crystal	space group	system	functional	remark	theoretical band gap E$_{g}$ [eV]	experimental value
BiInSb$_{2}$Te$_{6}$	No. 160	-	LDA	-	0.00	-
ZnIn2P2Cl2	R3m	-	LDA	-	0.00	-
Na3Li3P2	Pmmm	-	PBEsol	-	0.49	-
HfSnO$_{4}$	No. 65	(001) in-plane biaxial strain of +0.8%	LAK	-	3.31	-
SiC$_{3}$	No. 44	+1% [100] uniaxial strain	GLLB-SC	-	1.26	-
InGaBi2	P-4m2	-	PBE	-	0.00	-
CoPdCuIn	No. 216	at 4 gigapascals	r2SCAN+rVV10	-	0.00	-
Nb3Zn	Pmm2	-	revTPSS	-	0.00	-
In$_{2}$Al$_{2}$As$_{3}$P	No. 25	-	r2SCAN+rVV10	-	1.38	-
Hf5O4N	R-3m	-	revTPSS	-	0.00	-
Ba$_{3}$Mg$_{2}$Bi$_{3}$	No. 115	at 3 gigapascals	PBE+D3	-	0.00	-
TiSiO$_{4}$	No. 65	-	WC	-	1.07	-
LiSbO2	P3m1	-	LDA	-	0.39	-
CaMnBi$_{2}$	No. 129	ε$_{biax}$ = +3.6% in the (100) plane, all other strains zero	LDA	-	0.00	unstrained CaMnBi2 (P4/nmm): band gap 0 eV (a metal, no gap)
rhombohedral GeSe	No. 160	-	RPBE	doubtful: it relaxed to a cell whose proportions differ from the given one's by over 8%	0.56	GeSe (orthorhombic): band gap 1.2 eV (approximate value)
AlN	No. 194	-	LDA (VWN)	-	1.81	AlN (2H, P63mc): band gap 6.2 eV (direct)
TiPt2Se6	P-3m1	-	SCAN	-	0.00	-
In$_{3}$GaTe$_{2}$Se$_{2}$	No. 156	-	HSE06	-	0.88	-
InGaSe2	R3m	-	PBE+D4	-	0.31	-
ordered Ge$_{0.25}$Si$_{0.75}$	No. 8	+1% [001] uniaxial strain	PBE0	-	1.60	-
InGa$_{2}$PBi$_{2}$	No. 156	-	PBE+D3(BJ)	-	0.00	-
CsPbI$_{3}$	No. 221	-	r2SCAN+D3(BJ)	-	1.58	-
CuTaO$_{3}$	No. 63	-	HSE06	-	3.01	CuTaO3 (R-3c): band gap 2.23 eV (powder, diffuse reflectance)
AgB	No. 194	-	optB88-vdW	-	0.00	-